r2SCAN predicts that the (10-11) surface of ScFe6Ge6 (space group P6/mmm) (7.5 Å film) (remark: not the ground state) has a mean distance to the nearest neighbour of 2.498 Å, a distance between the film's outermost nuclei of 6.484 Å and a shortest distance between two atoms of 2.439 Å.
LDA predicts that the neutral V_Y defect (next to 2 P, 1 Si and 3 Te) in Y4SiPTe2 (space group P2/m) (supercell size: 32 atoms, reference: pure elements) (remark: doubtful: it includes the strain energy of another functional's geometry) has a formation energy of 4.0 eV.
Hartree-Fock predicts that the neutral Sr$_{\mathrm{Te}}$ defect in SrTeO$_{4}$ (space group C2/c) (periodic cell with 24 atoms) has a net spin moment of the cell of 4 μB and a largest spin moment on one atom of 0.935 μB.
When Sr2ZnGe2OS6 (P-421m) is measured, the band gap is 3.0 eV (optical). r2SCAN gives Sr$_{2}$ZnGe$_{2}$OS$_{6}$ (space group P$\bar{4}$2$_{1}$m) a calculated band gap of 2.9 eV.
r2SCAN gives CaCo$_{2}$B$_{2}$N(100) (space group I4/mmm) (thickness t = 6.9 Å) (remark: doubtful) a spin polarisation near the Fermi level of -6.41 %.
DD-r²SCANH gives S substituting for F in LaInF6 (space group Fm-3m) (1 in 24) a calculated gap between filled and empty levels of 6.066 eV, a net spin moment of the cell of 1 μB and a largest spin moment on one atom of 0.713 μB.
HSE06 predicts that the (100) surface of BaSrPtO3 (space group C2/m) (12.9 Å film) has an ionization energy of 2.9 eV.
HSE06 predicts that a (001)-oriented film of IrRh$_{2}$ (approx. thickness 11 Å, Pt instead of the outermost Ir) has a calculated band gap of 0.0 eV.
r2SCAN gives Pb$_{4}$CdTe$_{5}$ (space group C2/m) a formation energy of -0.5 eV per atom.
PBEsol gives the (110) surface of Mn2As2O7 (space group C2/m) (10.4 Å film) (remark: not the ground state) an electron affinity of 4.6 eV.
r2SCAN gives Sc$_{3}$ZrN$_{4}$ (space group Cmmm) a lattice constant a of 6.390 Å, a lattice constant b of 9.030 Å and a lattice constant c of 3.197 Å.
rVV10 predicts that a sheet of GeSbTe (space group Pnna) (2 layers) has a hole mass (harmonic mean over directions) of 0.841 m_e.
rVV10 gives Ta$_{4}$SiSe$_{8}$(001) (space group F$\bar{4}$3m) (thickness t = 5.2 Å) a calculated band gap of 0.0 eV.
As measured, CdSnAs2 (I-42d) has a = 6.089, c = 11.925 Å (chalcopyrite, 298 K). r2SCAN gives chalcopyrite CdSnAs2 (space group I-42d) a lattice constant a of 6.152 Å and a lattice constant c of 12.00 Å.
HSE06 predicts that the neutral Vac$_{\mathrm{Ba}}$ defect (site 3 of 3) in Ba$_{3}$LaS$_{4}$ (space group P2/c) (periodic cell with 32 atoms) has a density of states within about 0.4 eV of the Fermi level of 0.213 states/eV per atom.
r²SCAN+D3(BJ) gives a sheet of TiMoReS6 (space group Cm) (2 layers) a calculated band gap of 0.0 eV.